When CuAlSe2 (I-42d) is measured, the band gap is 2.67 eV (chalcopyrite, 298 K). Calculations on chalcopyrite copper aluminum diselenide (at the r2SCAN geometry) with r²SCANh yield a calculated min. direct gap of 2.20 eV.
Experiment gives PtSb2 (Pa-3) a smallest direct gap of 0.4 eV. Calculations on pyrite-type PtSb2 (space group Pa-3) (on the r2SCAN structure) with HSE06 with spin-orbit coupling yield a calculated min. direct gap of 0.35 eV.
With r²SCAN0, we obtain for the samarium bismuth tungsten oxide SmBiW2O9 (space group Pnma, No. 62) (at the r2SCAN geometry) (remark: 4f levels left out) a calculated min. direct gap of 5.54 eV.
With B3LYP, we obtain for delafossite copper aluminum oxide (space group R-3m, No. 166) a calculated min. direct gap of 4.50 eV.
When LuMnO3 (P63cm) is measured, the smallest direct gap is 1.5 eV (film, direct Tauc plot). With RPBE, we obtain for LuMnO3 (space group P63cm) a calculated min. direct gap of 0.60 eV.
With AM05, we obtain for α-manganese molybdate a calculated min. direct gap of 1.13 eV.
When SrB6 (Pm-3m) is measured, the band gap is 1.15 eV (cubic hexaboride, single crystal, ARPES). Calculations on SrB6 (strontium hexaboride) (space group Pm-3m, No. 221) (single point on the HSE06 geometry) with QSGW yield a calculated min. direct gap of 0.97 eV.
With DFT (PBEsol), we obtain for Na2SO3 (space group P-3) a calculated min. direct gap of 5.10 eV.